compound, space group, system, functional, remark, result, experiment
KMg4Sb3, R-3m, +3% biaxial strain in the (0001) plane, DD-r²SCANH, -, theoretical bandgap energy 1.44 eV, -
AuNi3, Pm-3m, on the lattice of AuCu3, SCAN, -, total magnetic moment per atom 0.57 μB per atom, "unstrained Ni0.75Au0.25 (alloy, Fm-3m): saturation moment per atom 0.32 μB (quenched solid solution, from saturation magnetisation extrapolated to 0 K)"
CsBaAs, P4/nmm, -, hybrid DFT (HSE06), -, theoretical direct band gap 1.425 eV, -
Zn2AsI, I-42d, -, DFT-PBEsol, -, atomic volume 26.6 Å³/atom, -
ScZrSiGeAs2, Pmm2, -, DFT-PBEsol, -, mean density of states in a window of roughly ±0.4 eV centred on EF 0.516 states/eV per atom; maximum phonon frequency at Γ (simulation cell) 297.9 cm⁻¹; ΔE_mix vs. P4mm ScZrGe2As2 and P4mm ScZrSi2As2 4.260 meV/atom, -
Be5Hf, P6/mmm, -, optPBE-vdW, -, ΔEf -0.22 eV/atom, -
hexagonal CsVCl3, P63/mmc, -, DFT (LDA), not the ground state, total magnetic moment per atom 0.48 μB per atom, -
K2AgSbO4, I-4, +1% biaxial strain in the (001) plane, DFT-PBEsol, doubtful, "relative permittivity εr (electronic contribution, averaged over directions) 3.924; polarization-averaged long-wavelength refractive index 1.981", -
VRuSi, I4mm, -, DFT-PBEsol, -, compression modulus 243 GPa, -
YAlV2O8, I-4, -, DFT-PBEsol, without LO-TO splitting, highest optical phonon frequency at Γ 835 cm⁻¹, -
Sc2AuIn, P4/mmm, -, BLYP, without LO-TO splitting, highest optical phonon frequency at Γ 197 cm⁻¹, -
ordered Ga0.5Al0.5As0.5Sb0.5, R3m, +4.5% shear strain between [11-20] and [0001], PBEsol0, -, theoretical direct band gap 1.075 eV; strain-induced change in total energy 5.582 meV/atom; shear stress component 1.571 GPa, -
LiInGeF6, P312, -, DFT (r2SCAN), -, volumetric mass density 3.756 g/cm^3; nearest-neighbor distance averaged over all atoms 1.937 Å; unit cell dimension a 5.109 Å; c-axis lattice parameter 6.031 Å; ⟨d⟩ from the In site to its 6 NNs 2.753 Å, -
B2 MgLa, Pm-3m, -, HSE03, -, mean density of states in a window of roughly ±0.2 eV centred on EF 0.870 states/eV per atom; mean magnitude of the group velocity on the Fermi surface 4.073 10⁵ m/s, -
NaBa4B3N6, Im-3m, -, DFT-PBEsol, -, atomic volume 17.2 Å³/atom, volume 17.72 Å³/atom (diffraction)
WPtCd, P4/nmm, +1.5% biaxial strain in the (001) plane, DFT (r2SCAN), -, unit cell dimension a 2.842 Å; c-axis lattice parameter 12.75 Å; volumetric mass density 15.84 g/cm^3; nearest-neighbor distance averaged over all atoms 2.768 Å; distance from cadmium to the closest atom in its first coordination shell 2.842 Å; maximum distance from Cd to its first-shell neighbors 3.260 Å, -
chalcostibite CuSbS2, -, at 6 GPa, DFT (r2SCAN), -, atomic volume 19.2 Å³/atom, CuSbS2 (Pnma) at ambient pressure: volume 20.69 Å³/atom (diffraction)
YVO4, Cmcm, -, SevenNet-0+D3(BJ) (machine-learned potential), -, atomic volume 15.1 Å³/atom, YVO4 (I41/amd): volume 13.28 Å³/atom (diffraction)
YScCu2O2Se2, P4mm, -, DFT-PBEsol, -, compression modulus 96 GPa, -
NbV2Al, I4/mmm, -, TM, -, mean density of states in a window of roughly ±0.4 eV centred on EF 0.847 states/eV per atom; ΔE_mix vs. P4/mmm V3Al and P4/mmm Nb3Al 51.28 meV/atom, -
Ti2NbC2Si, P6_3mc, -, DFT-PBEsol, -, room-temperature resistivity 17.1 μΩ·cm, -
two-layer pseudowollastonite (CaSiO3), -, +1% biaxial strain in the (001) plane, DFT (r2SCAN), -, static εr 9.4, "unstrained CaSiO3 (α, C2/c): static permittivity 6.82 (ceramic, at microwave frequency)"
PNO, P3_2, -, WC, doubtful: it includes the strain energy of another functional's geometry, relative energy vs. the I212121 polymorph 30.69 meV/atom, -
SrMg3SnN4, Cm, "+2.25% biaxial strain in the (001) plane, other dimensions held", hybrid DFT (HSE06), -, nearest-neighbor distance averaged over all atoms 2.143 Å; distance from strontium to the closest atom in its first coordination shell 2.739 Å; maximum distance from Sr to its first-shell neighbors 2.739 Å, -
TiIrPt2, P4/mmm, -, DFT-PBEsol, -, atomic volume 14.5 Å³/atom, -
Na3In3Se2S4, C2/m, -, DFT (r2SCAN), -, theoretical bandgap energy 2.22 eV, -
TaPd2Ni, P4/mmm, -2.4% biaxial strain in the (001) plane, hybrid DFT (HSE06), -, frequency of the lowest Γ-point optical mode (negative values denote imaginary frequencies) 105.3 cm⁻¹, -
Ti2SiC, P4/mmm, "+1% uniaxial strain along [100], other dimensions held", hybrid DFT (HSE06), -, frequency of the lowest Γ-point optical mode (negative values denote imaginary frequencies) -95.58 cm⁻¹, -
Ge9Si5, R3m, -, DFT (r2SCAN), -, frequency of the lowest Γ-point optical mode (negative values denote imaginary frequencies) 44.54 cm⁻¹; mean κ_lat (T = 300 K) 47.92 W m⁻¹ K⁻¹; 300 K lattice thermal conductivity (LTC) transverse to the c axis 55.74 W m⁻¹ K⁻¹; c-axis lattice thermal conductivity at 300 K 32.27 W m⁻¹ K⁻¹; average κL at 300 K (isotopically pure) 56.44 W m⁻¹ K⁻¹, -
SrH2PbO2BrCl, Cm, +2% uniaxial strain along [100], DFT-PBEsol, -, strain-induced change in total energy 0.734 meV/atom; uniaxial stress σ (positive in tension) 0.641 GPa, -
BeGaAlSe4, I-4, -0.8% biaxial strain in the (001) plane, PET-OMAD-S (machine-learned potential), without LO-TO splitting, highest optical phonon frequency at Γ 489 cm⁻¹, -
LaCuO2, P63/mmc, -0.5% biaxial strain in the (0001) plane, PBEsol+D3(BJ), -, theoretical direct band gap 2.461 eV, -